Calculated properties

We ran PET-OMat-S (machine-learned potential) on Ga2La (P6/mmm, No. 191) and found that its average volume per atom is 24.1 Å³/atom. As measured, it has a volume of 23.79 Å³/atom (diffraction).
When Pd2SeTe (P-6m2) (+2% biaxial strain in the (0001) plane, other dimensions held) is calculated with PBE, the mean nearest-neighbour (NN) spacing is 2.783 Å, the distance from palladium to the closest atom in its first coordination shell is 2.778 Å and the maximum distance from Pd to its first-shell neighbors is 2.896 Å.
When ilmenite-type zinc metastannate is calculated with rigid-ion Morse (force field), the Hill shear modulus is 58.48 GPa, the VRH-averaged elastic modulus E is 155.1 GPa, the C11 is 289.8 GPa, the C12 is 114.1 GPa, the C13 is 78.77 GPa and the C33 is 232.1 GPa.
We ran PET-OMat-S (machine-learned potential) on InScYN3 (P3m1, No. 156) ((10-10) biaxial strain, ε = -1.6%) and found that its strain-induced change in total energy is 7.260 meV atom⁻¹ and its average in-plane stress (σ_xx + σ_yy)/2 (tensile > 0) is -5.725 GPa.
We ran HSEsol on Pt3S4Se2 (P-3m1, No. 164) ((0001) biaxial strain, ε = +3%) (remark: doubtful: it includes the strain energy of another functional's geometry) and found that its strain-induced change in total energy is 64.88 meV atom⁻¹.
We ran r²SCAN on La2Y2Lu2O9 (P3m1) and found that its unit-cell parameter a is 3.726 Å, its unit-cell edge length c is 17.71 Å, its density ρ is 7.404 g/cm3 and its mean nearest-neighbour (NN) spacing is 2.300 Å.
We ran PBEsol+D3 on Hg2STe (P3m1, No. 156) and found that its calculated band gap is 0.00 eV.
When gold (Im-3m, No. 229) is calculated with RPBE+D3, the compression modulus is 118 GPa. Experimentally, Au (Fm-3m) has a bulk modulus of 171 GPa (isothermal).